DFT results

HSE06@PBE gives α-germanium telluride a calculated E_g (direct) of 0.762 eV.

MACE-MPA-0 (machine-learned potential) predicts that ordered Ga0.8Al0.2As (Cm, #8) has a heat of formation of -0.38 eV per atom.

PBEsol predicts that the Ni2Cu3(10-11) surface (R-3m, #166) (slab thickness = 6.4 Å) has a surface formation energy of 2.32 J m⁻².

r2SCAN gives Ta substituting for V (next to 4 C and 2 N) in V2CN (P4/mmm) (1 in 16) a substitutional energy of 0.13 eV.

LDA gives Sr2NbTiO6 (P4/mmm, #123) a density of states N(E) averaged over approximately E_F ± 0.4 eV of 0.203 states/eV per atom.

SevenNet-0+D3(BJ) (machine-learned potential) gives HfPt2S6 (P-31m, #162) (remark: doubtful: it relaxed to a cell whose proportions differ from the given one's by over 8%; without LO-TO splitting) a highest Γ-point phonon frequency of 330 cm-1.

PBEsol gives the diiron silicide(001) surface (I4/mmm, #139) (slab thickness = 8.8 Å) a density of states N(E) averaged over approximately E_F ± 0.2 eV of 1.017 states/eV per atom, an electron spin polarization in an energy window around E_F of -39.44 % and a maximum spin magnetic moment on a single atom of 2.197 μ_B.

PBEsol gives Hf2TiN3 (C2/m, #12) an a of 5.411 Å, a b of 9.361 Å and a unit-cell parameter c of 3.130 Å.

LDA predicts that IrCoCuAl3 (P4mm, #99) has a density of states N(E) averaged over approximately E_F ± 0.4 eV of 0.331 states/eV per atom and a maximum spin magnetic moment on a single atom of 0.001 μ_B.

PET-OMat-S (machine-learned potential) gives a neutral zinc self-interstitial in SrZn13 (Fm-3c, #226) (28-atom host supercell, Sr-rich regime) a formation enthalpy of 2.32 eV.

r2SCAN gives Zr substituting for Sc (site 2 of 2) in LaSc2RuO6 (R3) (12.5% Zr) (remark: doubtful: the cell isn't fully relaxed) a total spin moment per cell of 3 μ_B and a maximum spin magnetic moment on a single atom of 0.624 μ_B.

PBE predicts that the neutral oxygen vacancy (site 1 of 2) in ordered Ga0.5Al1.5O3 (R3, #146) (supercell of 40 atoms) has a calculated largest spacing between adjacent energy levels near the Fermi level of 3.736 eV and a calculated gap between the highest occupied and lowest unoccupied levels of 3.736 eV. In the lab, Ga0.5Al1.5O3 (alloy, R-3c) shows a band gap of 7.88 eV (film, XPS energy-loss onset).